First-principles data

r2SCAN gives Fe5Sn (C2/m) (moments aligned ferromagnetically) a magnetic moment of 2.16 μB per atom. PBEsol predicts that PuPt2Si2 (P4/nmm) (remark: not the ground state) has a magnetic moment of 1.06 μB per atom. LDA gives CrSb2 (Pnn2) (uniaxially strained by +2% along [100], zero transverse strain) a magnetic moment of 0.00 μB per atom. Experiment gives unstrained CrSb2 (I4/mcm) a saturation moment per atom of 0.4 μB (saturation moment). PBEsol predicts that Mn3Ga (P63/mmc) (at 2 GPa) (remark: not the ground state) has a magnetic moment of 0.76 μB per atom. In the lab, Mn3Ga (D0_22, I4/mmm) at ambient pressure shows a saturation moment per atom of 0.1 μB. PBEsol predicts that Mn2Co3Pt4Ni3 (P2/m) has a magnetic moment of 1.25 μB per atom. SCAN+rVV10 predicts that quaternary Heusler CrFeCoGe (remark: doubtful: the cells may be in different spin or electronic states, so their differences needn't come from the stated change) has a magnetic moment of 0.75 μB per atom. Experimentally, it has a saturation moment per atom of 0.75 μB (polycrystal, 5 K, M(H) in a PPMS). PBEsol gives MoCrSb4 (Cm) (biaxially strained by +2.4% in the (001) plane) a magnetic moment of 0.00 μB per atom. PBEsol+SOC predicts that FeNi2B (Pnma) has a magnetic moment of 0.68 μB per atom. PBEsol predicts that MnV4Co2Pd (I4/mmm) (on the lattice of MnFe4Co2Pd) has a magnetic moment of 0.56 μB per atom. WC gives CsRb2RhO4 (I-4m2) (-3% uniaxial strain along [001]) a magnetic moment of 0.25 μB per atom. r2SCAN gives CoCuAg (I4mm) (at 8 GPa) a magnetic moment of 0.60 μB per atom. PBEsol gives Fe2Co2Pd3 (R3m) (biaxially strained by +1.6% in the (0001) plane) a magnetic moment of 1.43 μB per atom. HISS predicts that Pt5Ni2 (I4/mmm) (+0.5% uniaxial strain along [110]) (remark: doubtful: the cells may be in different spin or electronic states, so their differences needn't come from the stated change) has a magnetic moment of 0.59 μB per atom. LDA (VWN) predicts that antiperovskite FeCo3N has a magnetic moment of 1.44 μB per atom. HSE06 gives CoNi2Si2 (I4/mmm) a magnetic moment of 0.29 μB per atom. optB88-vdW predicts that W2VSe6 (C2/m) has a magnetic moment of 0.08 μB per atom. r²SCAN+D3(BJ) predicts that PtSn2V2S10 (P-3m1) has a magnetic moment of 0.13 μB per atom. HSE06 gives Co5AlCu (I4mm) (+1.6% biaxial strain in the (001) plane, other dimensions held) (remark: doubtful: the cells may be in different spin or electronic states, so their differences needn't come from the stated change) a magnetic moment of 1.29 μB per atom. HSE06 gives MnBr2 (P4/nbm) a magnetic moment of 0.00 μB per atom. PBEsol gives Ir7Ni (Fm-3m) (uniaxial strain ∥ [110]: -1.5%) a magnetic moment of 0.25 μB per atom. PBEsol+SOC gives FeIr4 (C2/m) (-1% biaxial strain in the (001) plane) a magnetic moment of 0.00 μB per atom. PBEsol predicts that Ba4TiRu3O12 (R-3m) has a magnetic moment of 0.13 μB per atom. PBEsol gives CeZnIn (P63/mmc) (+1.5% biaxial strain in the (11-20) plane) (remark: doubtful) a magnetic moment of 0.28 μB per atom. r²SCAN+SOC gives VFe3 (Pm-3m) (remark: doubtful) a magnetic moment of 1.19 μB per atom. r2SCAN predicts that W4Fe5Ge (P4/mmm) has a magnetic moment of 0.86 μB per atom. r2SCAN predicts that MnPd2Al (I4/mmm) (lattice fixed to that of MnPd2Ga) has a magnetic moment of 1.08 μB per atom. LDA gives MnTe2 (P63mc) a magnetic moment of 0.97 μB per atom. r2SCAN gives Mn3CoNi12 (P4/mmm) a magnetic moment of 1.30 μB per atom. HISS predicts that Mn3Cu3Se8 (R-3m) (spins parallel) has a magnetic moment of 0.57 μB per atom. BLYP gives SrCrF6 (R-3m) a magnetic moment of 0.25 μB per atom. HSE12s gives Fe2Co7Pt3 (Cm) (biaxially strained by -3% in the (001) plane) (remark: doubtful: the run may have ended in a false, metastable or unconverged electronic or spin state) a magnetic moment of 1.84 μB per atom. BEEF-vdW predicts that W2MoCrN4 (P-62m) has a magnetic moment of 0.12 μB per atom.